1. rhombohedral MoS4W in R3m, neutral W-on-Mo antisite, 24-atom cell, from the pure elements: PBE+D3(BJ) E_form 0.14 eV
2. trigonal Ga6In6S2Se9Te in P31m: PET-OMAD-S+D3(BJ) (machine-learned potential) atomic volume 25.2 Å3/atom
3. (110) cubic CoTi surface in Pm-3m, 10.4 Å film: GGA-PBEsol D(E) averaged from about 0.2 eV below to about 0.2 eV above E_F 0.888 states/eV per atom, highest spin magnetic moment among all atomic sites 0.105 Bohr magnetons
4. (10-10) hexagonal CoRh surface in P63/mmc, 4.5 Å film: vdW-DF2 D(E) averaged from about 0.2 eV below to about 0.2 eV above E_F 1.377 states/eV per atom, spin polarization near E_F -37.15 %, highest spin magnetic moment among all atomic sites 1.931 Bohr magnetons
5. BiGeSbTe4, freestanding sheet: HSE (remark: doubtful: the step to a band edge, which was taken from another method's bands, may not hold here) electron affinity 4.72 eV
6. (100) orthorhombic CNNbTa surface in Pmm2, 7.8 Å film: GGA-PBEsol D(E) averaged from about 0.2 eV below to about 0.2 eV above E_F 0.486 states/eV per atom
7. monoclinic S3Se3Th2 in Pm: r2SCAN+D3(BJ) mean nearest-neighbour distance of Se 2.469 Å, mean nearest-neighbour distance of S 2.457 Å
8. MoSSe in P63mc, neutral S interstitial, 24-atom cell: PBE+D3(BJ) maximum host-atom displacement Δr_max 0.990 Å
9. trigonal AsGaInP in P3m1, neutral In vacancy (next to 4 As), 36-atom cell: GGA-PBE average outward displacement of the defect's nearest neighbors -0.410 Å, maximum host-atom displacement Δr_max 0.466 Å
10. monoclinic Cu3Ni2 in C2/m: r²SCAN calculated bandgap 0.00 eV
11. trigonal CdHgS4Zn2 in P3m1, Sb-for-Zn substitution (site 2 of 2), 1 in 8: GGA-PBE (remark: doubtful: it includes the strain energy of another functional's geometry) substitution energy E_sub 2.86 eV
12. hexagonal MoN2Zr in P-6m2: SevenNet-0 (machine-learned potential) lowest ω_opt(Γ) (< 0 if imaginary) 127.9 cm⁻¹
13. tetragonal Ge3Sn in P-4m2: GGA-PBE calculated density 5.202 g/cc, average nearest-neighbor distance 2.565 Å, average distance d_avg from Ge to the 4 nearest atoms 2.575 Å, average distance d_avg from Sn to the 4 nearest atoms 2.655 Å
14. trigonal As3Ga4Sb in P3m1, Ge-for-Ga substitution (site 3 of 4), 1 in 16: GGA-PBEsol (remark: doubtful) M_tot per cell 0.145 Bohr magnetons, highest spin magnetic moment among all atomic sites 0.013 Bohr magnetons
15. demicheleite-(Cl) (BiClS) in Pnma, neutral Cl self-interstitial, 24-atom cell, from the pure elements: PET-OMat-S+D3(BJ) (machine-learned potential) E_form 0.66 eV
16. LaAuSn in P63mc, Li substituting for Au, under +1.2% of biaxial strain in the (0001) plane, 25% Li: GGA-PBE D(E) averaged from about 0.4 eV below to about 0.4 eV above E_F 0.227 states/eV per atom
17. hexagonal diamond Sn in P63/mmc, (0001) surface, 15.2 Å film, hydrogen-capped: revPBE+D3(BJ) (remark: doubtful) D(E) averaged from about 0.2 eV below to about 0.2 eV above E_F 0.022 states/eV per atom
18. TaNb2HfC3 in R3m, neutral C vacancy (next to 3 Hf and 3 Ta), 28-atom cell: GGA-PBE D(E) averaged from about 0.4 eV below to about 0.4 eV above E_F 0.449 states/eV per atom
19. (11-20) rhombohedral NiSe2Zn surface in R-3m, 5.4 Å film: GGA-PBE specific surface energy 0.55 J/m^2
20. YFe2B2 in I4/mmm: r²SCAN D(E) averaged from about 0.4 eV below to about 0.4 eV above E_F 0.542 states/eV per atom, spin polarization near E_F -48.86 %, highest spin magnetic moment among all atomic sites 1.207 Bohr magnetons
21. BeAlGaO4 in P21/m: r²SCAN E_form -2.72 eV atom⁻¹
22. high quartz (O2Si): MACE-MPA-0 (machine-learned potential) atomic volume 14.0 Å3/atom; vs experiment: volume 13.23 Å³/atom (diffraction)
23. tetragonal Br2LuO2Sc in P4mm: GGA-PBE calculated max. energy gap near E_F 3.448 eV, calculated E_gap (HOMO-LUMO) 3.448 eV
24. (110) L21 MnNi2Sn surface, 6.3 Å film: GGA-PBEsol average nearest-neighbor distance 2.512 Å, distance between the top and bottom atomic planes of the slab 4.611 Å, min. internuclear distance 2.449 Å
25. (110) cubic AgLiMg2 surface in Fm-3m, 7.1 Å film: WC work function φ 3.79 eV
26. rhombohedral AlInS3 in R3c: MACE-MPA-0 (machine-learned potential) polycrystalline transverse sound velocity 2.818 km s⁻¹, elastic Debye temperature θ_D 347.3 K
27. InGaAlBSb4 in Cm, (010) surface, 4.3 Å film: GGA-PBE electron affinity 3.94 eV
28. (100) tetragonal O4TiV surface in P-421m, 6.8 Å film: GGA-PBEsol specific surface energy 0.79 J/m^2
29. Nb in Im-3m, neutral Nb vacancy, 32-atom cell, from the pure elements: PET-OMat-S (machine-learned potential) E_form 2.65 eV; vs experiment: Nb (bcc, Im-3m): vacancy formation energy 2.6 eV (positron annihilation)
30. (100) α-Pt2Si surface, 9.8 Å film: r²SCAN (remark: doubtful) D(E) averaged from about 0.2 eV below to about 0.2 eV above E_F 0.408 states/eV per atom
31. TiSnS4 in P-3m1: GGA-PBE calculated max. energy gap near E_F 0.254 eV, calculated E_gap (HOMO-LUMO) 0.254 eV
32. cubic Al2Cu5Ni in Pn-3m: r²SCAN (remark: doubtful) E_mix (ref. Cu3Al and Ni3Al, both Fm-3m) -18.64 meV atom⁻¹